First-principles data

When C4F4S3 (P-1) is calculated with HSE06+D3(BJ), the calculated minimum direct band gap is 3.671 eV, the G_Hill is 2.94 GPa, the Hill Young's modulus EH is 7.79 GPa and the VRH Poisson's ratio is 0.322.
When In2SeS (P21/m) is calculated with r2SCAN+D3(BJ), the average of the 4 shortest interatomic distances from the In site is 2.635 angstrom.
We ran Hartree-Fock on LuCoGaO4 (Cm) and found that its maximum atom-resolved spin moment is 2.797 μB.
When FrRb2Ag3Sb2 (R-3m) is calculated with PET-MAD-S 1.6 (machine-learned potential) (remark: without LO-TO splitting), the highest phonon wavenumber at q = 0 (without LO–TO splitting) is 194 cm⁻¹.
When TiTa2Mo (P4/mmm) is calculated with EAM (force field), the average volume per atom is 17.2 Å^3/atom.
When SrO2 (Pnma) is calculated with PBEsol+D3(BJ), the calculated minimum direct band gap is 2.916 eV.
When MnAs2O6 (P-31m) is calculated with MS2, the calculated energy band gap is 1.15 eV.
We ran SCAN+rVV10 on TaW2Re4 (I4mm) and found that its heat of formation is 0.00 eV per atom.
We ran DFT-PBEsol on Sn4P5N3 (R3) and found that its average volume per atom is 16.8 Å^3/atom.
When KAgCrO3 (Cmcm) is calculated with PBE+U, the average volume per atom is 15.4 Å^3/atom.
When Ti3Ru5Al2 (P4/mmm) (cell parameters taken from Ti3Co5Al2) is calculated with DFT-r2SCAN, the average nearest-neighbor distance is 2.527 angstrom and the mean first-shell distance at the Ru site is 2.627 angstrom.
When Hf2VS2Se4 (P-3m1) (-0.8% strain applied along the [0001] axis) is calculated with PBEsol+DMFT, the largest long-lived d-shell local moment in the paramagnetic state is 1.003 μB, the largest instantaneous d-electron local moment is 1.996 μB and the mass enhancement factor is 1.950.
We ran DFT-HSE06 on LiRuSi2O6 (R3) and found that its average volume per atom is 8.4 Å^3/atom.
Experiment gives CaTe (Fm-3m) at ambient pressure a volume of 31.93 Å³/atom (diffraction). When CsCl-type CaTe (under 1.5 GPa pressure) is calculated with DFT-r2SCAN, the average volume per atom is 29.2 Å^3/atom.
We ran DFT (LDA) on ScFeC2 (Amm2) and found that its average volume per atom is 9.9 Å^3/atom.
When Co3Au3In2 (Pm) is calculated with MACE-MPA-0 (machine-learned potential), the K0 is 100 GPa.